Q: What does HSE06 give for trigonal MgZnAsCl in P3m1 (at 3 GPa)?
A: The calculated smallest direct gap is 0.576 eV.

Task: estimate the r²SCAN result for hexagonal Ge6SiO8 in P6_3mc.
Answer: calculated smallest direct gap 3.004 eV

Task: estimate the r²SCAN+rVV10 result for triclinic YIn2Ga9N12 in P1 (+1.5% biaxial strain in the (010) plane).
Answer: calculated smallest direct gap 1.366 eV

Q: What does HSE06@PBE give for α-gallium nitride (+3% shear strain between [1-100] and [0001])?
A: The calculated smallest direct gap is 3.129 eV.
As measured, unstrained GaN (hexagonal, P63mc) has a band gap of 3.4 eV.

Task: estimate the GW (G0W0@PBE) result for dolomite-type MgB2SnO6.
Answer: calculated smallest direct gap 5.941 eV

Task: estimate the LDA result for alpha-lead(II) oxide (+2.25% biaxial strain in the (001) plane, other dimensions held).
Answer: calculated smallest direct gap 2.009 eV
In the lab, unstrained PbO (P4/nmm) shows a smallest direct gap of 2.84 eV (300 K, optical absorption).

Task: estimate the rVV10 result for orthorhombic BaSrHfTiO6 in Pmmm (+1% biaxial strain in the (001) plane).
Answer: calculated smallest direct gap 2.346 eV

Q: What does HSE06 give for cubic HfNF in F-43m?
A: The calculated smallest direct gap is 5.697 eV.

Task: estimate the HSE06 result for SiBr3 in C2/m (+2.25% shear strain between [100] and [010]).
Answer: calculated smallest direct gap 5.129 eV

Task: estimate the GFN1-xTB (tight binding) result for α-silicon nitride (+1.5% biaxial strain in the (11-20) plane).
Answer: calculated smallest direct gap 4.728 eV
Experimentally, unstrained Si3N4 (P31c) has an optical gap of 5.6 eV (powder, diffuse reflectance edge).

Task: estimate the PBEsol result for tetragonal Sn2ZrTiO6 in P4/mmm (on the lattice of Pb2ZrTiO6).
Answer: calculated smallest direct gap 1.154 eV

Task: estimate the PBE result for orthorhombic Ge2N2O in Cmc2_1.
Answer: calculated smallest direct gap 2.658 eV

Task: estimate the HSE03 result for Pb2ZrTiO6 in P4mm.
Answer: calculated smallest direct gap 3.934 eV

Task: estimate the HSE06@PBE result for trigonal CaZnO2 in P3m1.
Answer: calculated smallest direct gap 3.154 eV

Q: What does PBEsol give for trigonal Bi2O3 (bismuth oxide) in P-3m1 (at 1.5 GPa)?
A: The calculated smallest direct gap is 1.491 eV.
As measured, Bi2O3 (β, tetragonal, P-421c) at ambient pressure has a band gap of 2.58 eV.

Q: What does PBE0 give for trigonal TiSi2C3 in P3m1?
A: The calculated smallest direct gap is 2.765 eV.

Task: estimate the HSE06@PBE result for inverse spinel magnesium orthostannate in Imma (+1.5% shear strain between [010] and [001]).
Answer: calculated smallest direct gap 4.157 eV

Q: What does HSE06@PBE give for tetragonal Pb2AlNbO6 in P4/mmm (+2% biaxial strain in the (001) plane, other dimensions held)?
A: The calculated smallest direct gap is 2.499 eV.

Task: estimate the r²SCAN+rVV10 result for α-Bi2SeO5 (+1.6% biaxial strain in the (001) plane, other dimensions held).
Answer: calculated smallest direct gap 3.414 eV

Q: What does HSE06 give for orthorhombic InGa2N3 in Imm2?
A: The calculated smallest direct gap is 1.846 eV.

Q: What does GW (G0W0@PBE) give for tetragonal Sr2SnTiO6 in P4/mmm (started as P4/mmm)?
A: The calculated smallest direct gap is 4.064 eV.

Q: What does PBE0@PBE give for CdHgZn2S4 in Cm (at 3 GPa)?
A: The calculated smallest direct gap is 2.643 eV.

Task: estimate the optB88-vdW result for double perovskite Cs2CuBiCl6 in Fm-3m (at 8 GPa).
Answer: calculated smallest direct gap 2.194 eV

Q: What does B3LYP give for trigonal InGaAlAs3 in P3m1 (-1.5% biaxial strain in the (0001) plane)?
A: The calculated smallest direct gap is 1.006 eV.

Q: What does HSE06 give for Sc2GeSiO7 in Cm (+2.4% biaxial strain in the (010) plane, other dimensions held)?
A: The calculated smallest direct gap is 6.283 eV.

Q: What does PBE0@PBE give for cubic potassium hexabromostannate in Fm-3m (on the lattice of K2SeBr6)?
A: The calculated smallest direct gap is 2.895 eV.

Task: estimate the GLLB-SC result for monoclinic AlInGa2Zn2O8 in Pm (-1.5% uniaxial strain along [100]).
Answer: calculated smallest direct gap 3.488 eV

Task: estimate the PBEsol result for trigonal GeSi3 in P3m1.
Answer: calculated smallest direct gap 0.628 eV

Q: What does PBEsol give for rutile SnO2 in P42/mnm (+2% biaxial strain in the (001) plane, other dimensions held) (remark: doubtful)?
A: The calculated smallest direct gap is 0.667 eV.
As measured, SnO2 (P42/mnm) has a band gap of 3.6 eV (n-type).

Task: estimate the HSE06 result for rhombohedral La4Ti3O12 in R-3.
Answer: calculated smallest direct gap 4.474 eV
In experiments on it, the band gap is 3.95 eV (powder, diffuse reflectance onset).

Task: estimate the PBE result for orthorhombic HgZn4Se4Te in Imm2 (+1.2% biaxial strain in the (001) plane).
Answer: calculated smallest direct gap 0.383 eV

Q: What does HSE06 give for trigonal InAlN2 in P3m1?
A: The calculated smallest direct gap is 2.096 eV.
As measured, Al0.5In0.5N (alloy, wurtzite, P63mc) has an optical gap of 2.56 eV (film, sputtered on sapphire, degenerate n-type 10^20-10^21 cm-3, Burstein-Moss shifted).